DFT results

| compound | space group | case | method | remark | result | experiment |
|---|---|---|---|---|---|---|
| Li2AuGa | F-43m | (110) surface, 8.7 Å film | r²SCAN | - | surface energy 0.87 J/m2 | - |
| 2H-PbI<sub>2</sub> | - | atomically thin sheet, 2 layers thick | PBE+D3(BJ) | - | calculated smallest direct gap 2.451 eV | bulk PbI2 (P-3m1): band gap = 2.4 eV |
| BiVC<sub>2</sub> | P6<sub>3</sub>mc | atomically thin sheet, 1-layer | PET-OMat-S+D3(BJ) (machine-learned potential) | - | energy of formation 1.06 eV/atom | - |
| ordered Sn<sub>0.5</sub>Si<sub>0.5</sub>C | I-42d | - | PBE | - | hole mass (harmonic mean over directions) 0.403 m_e; shear modulus (Hill average) 126.5 GPa; Young's modulus (Hill average) 302.3 GPa; elastic constant C11 283.2 GPa; elastic constant C12 103.1 GPa | - |
| ZrSn<sub>2</sub> | Fddd | (010) facet, 9.7 Å slab | r²SCAN | - | work function 4.30 eV | - |
| NbW2S6 | Cm | sheet, 1 layer | PBE+D3(BJ) | - | density of states within about 0.2 eV of the Fermi level 0.365 states/eV per atom | - |
| SnCuO<sub>2</sub> | P4mm | atomically thin sheet, 1-layer | PBE+D3 | doubtful | work function 5.07 eV | - |
| BiScSTe2 | R3m | - | PBE+D3(BJ) | doubtful: the gap is so narrow that the bands may be inverted | mean electron mass 0.65 m_e | - |
| BeHgZnTe<sub>3</sub> | Cm | (010) facet, 6.4 Å slab | PW91 | doubtful: it includes the strain energy of another functional's geometry | surface energy 0.22 J/m2 | - |
| Mo | - | substitutional Mn impurity, substitution level 1/32 | PBEsol | doubtful: it includes the strain energy of another functional's geometry | substitution energy 0.50 eV | - |
| TaNbN | P31m | substitutional O impurity at the N site (site 2 of 2), substitution level 1/9 | r²SCAN | - | substitution energy -0.53 eV | - |
| Fe<sub>6</sub>As<sub>2</sub>P | P-6 | - | PET-OMat-S (machine-learned potential) | - | shear modulus (Hill average) 53.65 GPa; Young's modulus (Hill average) 144.7 GPa; highest zone-centre vibration of the computed cell 388.5 cm⁻¹; energy of mixing from Fe2P and Fe2As in the P-62m structure 13.39 meV/atom | - |
| Rb4GaVF12 | P-3m1 | neutral O interstitial, 36-atom cell, from the pure elements | r²SCAN | doubtful: it includes the strain energy of another functional's geometry | defect formation energy 2.23 eV | - |
| Bi3Se4 | R-3m | As substituting for Bi (site 1 of 2), 1 in 12 | r2SCAN+rVV10 | doubtful: it includes the strain energy of another functional's geometry | substitution energy 0.95 eV | - |
| Cu<sub>3</sub>Bi<sub>2</sub> | P-3m1 | atomically thin sheet, 2 layers thick | WC | doubtful | density of states within about 0.2 eV of the Fermi level 0.396 states/eV per atom | - |
| CoNi3Si4 | - | (100) film, about 8 Å thick (on the ordered crystal's own axes), with Ge for the outermost Si | PBE | - | density of states within about 0.2 eV of the Fermi level 0.441 states/eV per atom | - |
| Janus SnSSe | - | atomically thin sheet, 4 layers thick | PBE+D3(BJ) | doubtful | ionization energy 6.34 eV | - |
| AuInTe<sub>2</sub> | P3m1 | (11-20) facet, 4.6 Å slab | PBE | - | calculated smallest direct gap 1.857 eV | - |
| Ge<sub>2</sub>BiSbTe<sub>5</sub> | Cm | (010) facet, 12.1 Å slab | LAK | doubtful: it includes the strain energy of another functional's geometry | surface energy 0.08 J/m2 | - |
| GeSi<sub>2</sub> | C2/m | (001) facet, H-terminated 19.2 Å slab | PBE | - | ionization energy 4.47 eV | - |
| Cd<sub>2</sub>HgSeTe<sub>2</sub> | P3m1 | neutral Te vacancy (next to 3 Cd and 1 Hg), 24 atoms per supercell, pure elements as reference | PBEsol | doubtful | defect formation energy 1.72 eV | - |
| W2MoS4Se2 | Cm | sheet, 2 layers | LDA | doubtful | ionization energy 5.83 eV | - |
| ZnGaAl | R-3m | (0001) facet, 13.8 Å slab | PBEsol | - | density of states within about 0.2 eV of the Fermi level 0.342 states/eV per atom | - |
| ordered Al<sub>1.5</sub>Ga<sub>0.5</sub>O<sub>3</sub> | Cm | substitutional Cd impurity at the Al site (site 3 of 3), substitution level 1/12 | PBEsol0 | - | calculated widest gap near the Fermi level 4.219 eV; calculated gap between filled and empty levels 1.620 eV; net spin moment of the cell 1 μB; largest spin moment on one atom 0.513 μB | Al1.5Ga0.5O3 (alloy, R-3c): band gap = 7.88 eV (film, XPS energy-loss onset) |
| HfTa<sub>2</sub>C<sub>3</sub> | Immm | - | MACE-MPA-0 (machine-learned potential) | - | energy of formation -0.82 eV/atom | - |
| Hf<sub>3</sub>Ge<sub>2</sub> | P4/mbm | substitutional Zr impurity at the Hf site (4-fold site), substitution level 1/18 | PBE | - | lattice constant a 7.164 Å; lattice constant c 3.701 Å; mean distance from the doped site to its 4 nearest neighbours 2.813 Å; change in volume per atom 0.198 % | - |
| BiSb3Te6 | - | neutral Sb vacancy (site 3 of 3) in a sheet, 20-atom cell | SCAN | doubtful | work function 5.13 eV | - |
| CrB-type NiB | - | (100) facet, 5.8 Å slab | PBEsol | - | surface energy 2.70 J/m2 | - |
| Al<sub>2</sub>O<sub>3</sub> | R-3 | - | HSE06@PBE | - | calculated smallest direct gap 7.775 eV | Al2O3 (hR10, R-3c): band gap = 8.7 eV (ceramic, >99% purity) |
| ordered CuIn<sub>0.5</sub>Ga<sub>0.5</sub>S<sub>2</sub> | I-4 | neutral interstitial S, cell size N<sub>atoms</sub> = 32 | PBE | - | largest shift of a host atom 0.913 Å | - |
| HfSiO4 | I41/amd | - | r2SCAN+D3(BJ)-ATM | - | volume 10.7 Å³/atom | volume = 10.73 Å³/atom (diffraction) |
| ordered In<sub>0.5</sub>Ga<sub>0.5</sub>P | P3m1 | (11-20) facet, 6.1 Å slab | PBEsol | - | calculated smallest direct gap 1.355 eV | bulk In0.5Ga0.5P (alloy, F-43m): band gap = 1.9 eV (298 K, direct, random alloy (disordered Ga/In)) |